Computed values

| Formula | Symmetry | Functional | Remark | Result | expt. |
|---|---|---|---|---|---|
| K₂SiO₃ | P2₁/c | BEEF-vdW | - | lattice constant a 6.371 Å; lattice constant b 13.088 Å; lattice constant c 16.020 Å; cell angle β 107.49 degrees | - |
| PbBi₂S₄ | Pnma | revPBE | it relaxed far from the starting structure | lattice constant a 12.755 Å; lattice constant b 4.093 Å; lattice constant c 15.119 Å | a = 11.802, b = 4.076, c = 14.569 Å (diffraction, on the paper's own axes) |
| α-As₂Te₃ | - | revPBE | it relaxed far from the starting structure | lattice constant a 21.677 Å; lattice constant b 4.077 Å; lattice constant c 10.462 Å; cell angle β 94.63 degrees | a = 14.4 Å (300 K, on the paper's own axes) |
| SrIn₂As₂ | P6₃/mmc | MS2 | - | lattice constant a 4.242 Å; lattice constant c 18.117 Å | a = 4.222, c = 18.11 Å (hexagonal EuIn2P2 type, single crystal, 200 K, single-crystal X-ray diffraction) |